At the MACE-MPA-0 (machine-learned potential) level, tetragonal Pb1 S5 Sr4 [I4/m] (remark: without LO-TO splitting) shows a top zone-centre optical mode of 207 cm-1.
According to DFT-r2SCAN, In4NAs3 [R3m] (-2.4% biaxial strain in the (0001) plane, other dimensions held) (remark: without LO-TO splitting) has a top zone-centre optical mode of 511 cm-1.
According to DFT-PBEsol, tetragonal Fe2 La1 Si2 [I4/mmm] (remark: without LO-TO splitting) has a top zone-centre optical mode of 426 cm-1.
According to DFT-PBEsol, triclinic Cu4 S1 Se7 Sn2 Zn2 [P1] (at 3 GPa) (remark: without LO-TO splitting) has a top zone-centre optical mode of 327 cm-1.
At the r2SCAN+rVV10 level, rhombohedral Pb1 S4 Sc2 [R-3m] (remark: without LO-TO splitting) shows a top zone-centre optical mode of 350 cm-1.
According to MACE-MPA-0 (machine-learned potential), L12 MnNi3 (+1.6% biaxial strain parallel to (001)) (remark: without LO-TO splitting) has a top zone-centre optical mode of 262 cm-1.
At the DFT-PBEsol level, scheelite-type lutetium vanadate [I41/a] (-1.2% biaxial strain parallel to (110)) (remark: without LO-TO splitting) shows a top zone-centre optical mode of 838 cm-1. In the lab, unstrained LuVO4 (I41/a) shows a highest zone-centre phonon of 830 cm⁻¹ (Raman).
At the PET-OMAD-S (machine-learned potential) level, orthorhombic C1 Ga3 La2 [Imm2] (remark: without LO-TO splitting) shows a top zone-centre optical mode of 533 cm-1.
At the PET-OMat-S (machine-learned potential) level, tetragonal Ga1 Rh2 Ti1 [I4/mmm] (remark: without LO-TO splitting) shows a top zone-centre optical mode of 241 cm-1.
At the DFT-PBEsol level, Cs2CaS2O8 [R-3m] (remark: without LO-TO splitting) shows a top zone-centre optical mode of 1176 cm-1.
At the DFT-HSE06 level, ZnTlAlSeTe3 [P1] (remark: without LO-TO splitting) shows a top zone-centre optical mode of 337 cm-1.
At the PET-OMAD-S (machine-learned potential) level, C40 tantalum digermanide (at 20 GPa) (remark: without LO-TO splitting) shows a top zone-centre optical mode of 289 cm-1.